{"formula": "ordered Mg0.75Zn0.25O", "sg": "Pm-3m, cubic", "xc": "GGA-PBE", "density [g/cm³]": 4.305, "mean distance to the nearest neighbour [Å]": 2.137, "lattice constant a [Å]": 4.273, "shortest distance from Zn to another atom [Å]": 2.137}
{"formula": "TiAl3-type VPd3", "case": "(001) plane strained biaxially by +2.4%", "xc": "revPBE", "computed band gap [eV]": 0.00}
{"formula": "chalcopyrite CuGaSe2", "case": "(001) plane strained biaxially by +3%", "xc": "WC", "remark": "without LO-TO splitting", "highest zone-center phonon frequency [cm⁻¹]": 241, "expt.": "unstrained CuGaSe2 (chalcopyrite, I-42d): highest zone-centre phonon 273 cm⁻¹ (single crystal, E mode, Raman)"}
{"formula": "ordered W0.75Mo0.25S2", "sg": "Imm2, orthorhombic", "case": "under uniaxial strain of +1% in the [100] direction", "xc": "PBE+D3(BJ)", "computed smallest direct gap [eV]": 1.540, "expt.": "W0.75Mo0.25S2 (alloy, P63/mmc): band gap 2.27 eV (1 layer, 300 K, scanning tunnelling spectroscopy)"}
{"formula": "corundum-type Ti2O3", "sg": "R-3c", "xc": "LAK", "remark": "doubtful", "density of states within about 0.2 eV of the Fermi level [states/eV per atom]": 0.332}
{"formula": "Hg2BiBr", "sg": "R-3m, rhombohedral", "case": "4 GPa", "xc": "GGA-PBE", "lattice constant a [Å]": 4.192, "density [g/cm³]": 10.21, "mean distance to the nearest neighbour [Å]": 3.022, "shortest distance from Hg to its first shell of neighbours [Å]": 3.001, "longest distance from Hg to its first shell of neighbours [Å]": 3.085, "change in volume [%]": -10.35}
{"formula": "Zr5CN4", "sg": "C2/m", "case": "+1.6% biaxial strain in the (100) plane, other dimensions held", "xc": "PET-OMat-S (machine-learned potential)", "energy relative to the unstrained cell [meV/atom]": 10.67, "mean in-plane stress, positive in tension [GPa]": 8.357}
{"formula": "tetragonal LaOCl", "sg": "P4/nmm, tetragonal", "case": "(100) plane strained biaxially by +3%", "xc": "GGA-PBE", "volume [Å³ per atom]": 20.6, "expt.": "unstrained LaOCl (P4/nmm): volume 19.47 Å³/atom (293 K, diffraction)"}
{"formula": "Hf4Al2CN", "sg": "P-3m1, trigonal", "case": "(0001) plane strained biaxially by -0.8%", "xc": "GGA-PBE", "volume [Å³ per atom]": 16.1}
{"formula": "In2GaNSb2", "sg": "Imm2, orthorhombic", "xc": "GGA-PBE", "volume [Å³ per atom]": 24.8}
{"formula": "BaCaGa4O8", "sg": "Imm2", "case": "+2% biaxial strain in the (001) plane", "xc": "HSE06@PBE", "computed band gap [eV]": 4.82}
{"formula": "Mg4ZnCdO6", "sg": "Pm", "case": "+1% biaxial strain in the (001) plane", "xc": "PBE0", "computed smallest direct gap [eV]": 4.816}
{"formula": "YScInN3", "sg": "I4mm, tetragonal", "case": "(110) plane strained biaxially by +4.5%", "xc": "GGA-PBE", "volume [Å³ per atom]": 14.0}
{"formula": "ZrMoC2", "sg": "P4/mmm", "case": "+2.25% uniaxial strain along [001]", "xc": "DFT-LDA", "computed band gap [eV]": 0.00}
{"formula": "SrTiO3", "sg": "Amm2, orthorhombic", "case": "+3% strain along [001], no Poisson relaxation", "xc": "GGA-PBE", "mean distance to the nearest neighbour [Å]": 2.044, "shortest distance from Sr to its first shell of neighbours [Å]": 2.665, "longest distance from Sr to its first shell of neighbours [Å]": 3.116}
{"formula": "GaAl6PAs6", "sg": "Cm, monoclinic", "xc": "PET-MAD-S 1.6 (machine-learned potential)", "remark": "without LO-TO splitting", "highest zone-center phonon frequency [cm⁻¹]": 421}
{"formula": "Na2MgCd", "sg": "P63/mmc", "case": "+3% uniaxial strain along [1-100]", "xc": "GGA-PBE", "volume [Å³ per atom]": 28.6}
{"formula": "InGaN2", "sg": "P3m1", "case": "+2.4% shear strain between [0001] and [1-100]", "xc": "GGA-PBEsol", "remark": "without LO-TO splitting", "highest zone-center phonon frequency [cm⁻¹]": 646}
{"formula": "NiTe", "case": "2D sheet, biaxial strain ε∥ = +1.2%", "xc": "GGA-PBE", "remark": "doubtful", "energy relative to the unstrained cell [meV/atom]": 1.234}
{"formula": "Cd3STe2", "sg": "P-3m1, trigonal", "xc": "GGA-PBEsol", "remark": "doubtful: it includes the strain energy of another functional's geometry", "formation energy [eV per atom]": -0.29}
{"formula": "pseudobrookite Fe2TiO5", "case": "(100) plane strained biaxially by +1.5%", "xc": "CHGNet 0.3.0 (machine-learned potential)", "energy relative to the unstrained cell [meV/atom]": 2.879, "mean in-plane stress, positive in tension [GPa]": 2.460}
{"formula": "ordered Ge0.125Si0.875", "sg": "I-42m, tetragonal", "xc": "SevenNet-0 (machine-learned potential)", "volume [Å³ per atom]": 20.8}
{"formula": "TaMo2B6", "sg": "P6/mmm, hexagonal", "xc": "GGA-PBEsol", "density of states within about 0.2 eV of the Fermi level [states/eV per atom]": 0.482}
{"formula": "MnCo7", "sg": "P4/mmm, tetragonal", "case": "(110) plane strained biaxially by +2%, remaining dimensions unchanged", "xc": "GGA-PBE", "density of states within about 0.2 eV of the Fermi level [states/eV per atom]": 1.291, "spin polarisation near the Fermi level [%]": -73.47, "largest spin moment on one atom [μB]": 3.122, "energy relative to the unstrained cell [meV/atom]": 11.72, "mean in-plane stress, positive in tension [GPa]": 7.950}